According to DFT-PBEsol, BaSrCeFeO$_{6}$ in F-43m has a heat of formation of -2.65 eV/atom.
According to DFT-PBEsol, platinum tetrafluoride (PtF$_{4}$) in I4$_{1}$md (+1.5% uniaxial strain along [110]) has an E$_{strained}$ − E$_{unstrained}$ of -0.430 meV/atom and a σ (uniaxial, tension positive) of 0.356 GPa.
According to HISS+SOC, NaNbO$_{2}$ in P-6m2 has a lowest q = 0 optical phonon frequency ν$_{opt}$ (minus sign if imaginary) of 140.7 cm⁻¹.
At the MACE-MPA-0 (machine-learned potential) level, ordered NbCoSi$_{0.5}$Ge$_{0.5}$ in P-4m2 (+1.2% uniaxial strain along [001]) shows an E$_{strained}$ − E$_{unstrained}$ of 1.373 meV/atom and a σ (uniaxial, tension positive) of 2.343 GPa.
At the HSE06+D3 level, carbon disulphide (CS$_{2}$) in P4$_{2}$/mnm (at 0.5 GPa) shows a volume per atom of 27.6 A^3/atom.
According to rVV10, HfNbSnS$_{6}$ in R3 has a lowest q = 0 optical phonon frequency ν$_{opt}$ (minus sign if imaginary) of 52.37 cm⁻¹.
At the rev-vdW-DF2 level, W$_{3}$Se$_{2}$Te$_{4}$ in P-6m2 (+1% biaxial strain in the (0001) plane) shows a volume per atom of 25.0 A^3/atom.
According to DFT-PBEsol, TmTlTe2 in R-3m (remark: not the ground state) has a theoretical bandgap energy of 0.00 eV.
According to DFT (r2SCAN), OsTlBr6 in R-3m (+1.5% uniaxial strain along [11-20]) has a direction-averaged hole mass m$_{h}$ (harmonic mean) of 1.437 m0 and a highest spin moment of any atom of 1.990 μ_B.
At the r²SCAN+D3(BJ) level, C4H8N10O8 in P-1 (remark: without LO-TO splitting) shows a maximum zone-center phonon frequency (no LO-TO splitting) of 3470 cm⁻¹.
At the WC level, Pb$_{3}$CdSSe$_{3}$ in P4mm (+1% biaxial strain in the (001) plane, other dimensions held) shows a theoretical bandgap energy of 0.00 eV.
According to HSE06+D3, Kr in P63/mmc (at 8 GPa) has a theoretical bandgap energy of 9.31 eV. In experiments on Kr (Fm-3m) at ambient pressure, the band gap is 11.59 eV.
According to PET-OMAD-S (machine-learned potential), RbBrCl$_{2}$ in R-3m has a lowest q = 0 optical phonon frequency ν$_{opt}$ (minus sign if imaginary) of 52.32 cm⁻¹.
At the PBE0 level, ordered Mg$_{0.2}$Hg$_{0.8}$S$_{0.8}$Se$_{0.2}$ in Imm2 shows a theoretical lowest direct bandgap of 1.395 eV.
According to PET-OMAD-S (machine-learned potential), B$_{4}$AlP$_{3}$As$_{2}$ in Imm2 has a heat of formation of -0.20 eV/atom.
At the rMS-RPBEl level, TaWS$_{2}$Se$_{2}$ in R3m shows a theoretical bandgap energy of 0.00 eV.
At the DFT-PBEsol level, Y$_{4}$BiSb$_{3}$ in Cmmm (at 4 GPa) shows a theoretical bandgap energy of 0.00 eV.
At the PBEsol+DMFT level, Ni2Al3 in I4/mmm shows a largest persistent d-electron local moment in the paramagnet of 0.027 μ_B, a maximum equal-time d-shell moment of 0.927 μ_B and a ratio of the quasiparticle effective mass to the band mass of 1.103.
At the PET-OMat-S (machine-learned potential) level, Pd$_{2}$Sn$_{3}$Pb in Pn-3m shows a heat of formation of -0.30 eV/atom.
At the hybrid DFT (HSE06) level, ordered TiCoSi$_{0.5}$Ge$_{0.5}$ in Pm (Pm order with 58% unlike pairs) shows a theoretical bandgap energy of 0.00 eV.
At the r²SCAN+D3(BJ) level, C3H5AuClN in P21/m (at 2 GPa) shows a volume per atom of 10.7 A^3/atom.
According to rSCAN, Sr$_{2}$IrPtSi$_{2}$ in P-4m2 has a D(E) averaged from about 0.2 eV below to about 0.2 eV above E$_{F}$ of 0.303 states/eV per atom.
At the PET-OMAD-S (machine-learned potential) level, ordered Mg$_{0.5}$Hg$_{0.5}$GeP$_{2}$ in I-4 shows a lowest q = 0 optical phonon frequency ν$_{opt}$ (minus sign if imaginary) of 57.54 cm⁻¹.
At the N12 level, orthorhombic Mo3ReS6Te2 in Imm2 (remark: doubtful: it includes the strain energy of another functional's geometry) shows a heat of formation of -0.60 eV/atom.